{"compound": "In2Sb2Se3Te3", "space_group": "Imm2", "method": "DFT-r2SCAN", "mean atomic volume [Å3/atom]": 28.7}
{"compound": "C8H20Cl4Se2Sn", "space_group": "P21/c", "system": "at 1 GPa", "method": "HSE06+D3(BJ)", "calculated bandgap [eV]": 3.70}
{"compound": "monoclinic PtC2O4", "space_group": "P21/c", "method": "r2SCAN+rVV10", "remark": "doubtful: two programs disagree under rev-vdW-DF2", "unit-cell parameter b [Å]": 6.970}
{"compound": "khatyrkite (Al2Cu)", "method": "OFR2", "ΔEf [eV per atom]": -0.16, "lab value": "formation enthalpy = -40.2 kJ/mol (θ)"}
{"compound": "rosiaite (lead metaantimonate)", "system": "(0001) in-plane biaxial strain of -4.5%, no out-of-plane cell relaxation", "method": "DFT-r2SCAN", "electron effective mass [mₑ]": 0.40}
{"compound": "half-Heusler titanium nickel stannide", "method": "DFT-PBEsol", "Poisson's ratio (Voigt–Reuss–Hill average)": 0.273, "longitudinal acoustic velocity (polycrystalline average) [km/s]": 5.656, "transverse elastic wave velocity in the polycrystal [km/s]": 3.160, "θD from the mean sound velocity [K]": 408.6, "lab value": "Poisson's ratio = 0.271 (half-Heusler, polycrystal, hot-pressed), Debye temperature = 417 K (calorimetric, low-temperature specific heat)"}
{"compound": "monoclinic Ni4AgPdSn8", "space_group": "C2/m", "system": "biaxially strained by -3% in the (001) plane", "method": "DFT-PBEsol", "mean atomic volume [Å3/atom]": 18.6}
{"compound": "cubic ordered Hf0.5Zr0.5Fe2", "space_group": "F-43m", "system": "-2% axial strain in the [001] direction", "method": "DFT-HSE06", "total magnetic moment per atom [μ_B/atom]": 1.30}
{"compound": "hexagonal La3IrNi2Pb3", "space_group": "P-62m", "system": "biaxially strained by -2.25% in the (0001) plane", "method": "r2SCAN-L", "electronic density of states near the Fermi level (within about 0.2 eV) [states/eV per atom]": 0.508}
{"compound": "orthorhombic Pb2MgSe3", "space_group": "Immm", "method": "DFT (LDA)", "mean atomic volume [Å3/atom]": 25.2}
{"compound": "tetragonal trimanganese dinitride", "space_group": "I4/mmm", "system": "+3% strain along [001], no Poisson relaxation", "method": "DFT-PBEsol", "remark": "not the ground state", "total magnetic moment per atom [μ_B/atom]": 1.34}
{"compound": "tetragonal NdOI", "space_group": "P4/nmm", "system": "using the NdOAt cell parameters", "method": "LDA+U", "calculated bandgap [eV]": 0.00}